DFT results

compound	symmetry	system	theory	remark	mean atomic volume [A^3/atom]	measured
W	#229	-	r2SCAN	-	15.9	volume = 15.85 Å³/atom (298 K, diffraction)
RuSe2	Pa-3	-	HSE06	-	17.4	volume = 17.42 Å³/atom (diffraction)
orthorhombic LaFeO₃	#62	-	revPBE	-	12.7	volume = 12.14 Å³/atom (275 K, diffraction)
TlTaS3	Pnma	-	optB88-vdW	-	23.6	volume = 22.97 Å³/atom (diffraction)
HgCr2Se4	Fd-3m	-	PBEsol	-	21.8	-
Tb4GaSbS9	Aea2	-	SCAN	-	21.9	volume = 21.94 Å³/atom (293 K, diffraction)
TbVO₄	#141	-	r2SCAN0	-	13.2	volume = 13.58 Å³/atom (diffraction)
antifluorite Na₂S	-	on the r2SCAN structure	AFQMC	in a supercell of 12 atoms, carried to the infinite crystal by the RPA	23.2	volume = 23.39 Å³/atom (diffraction)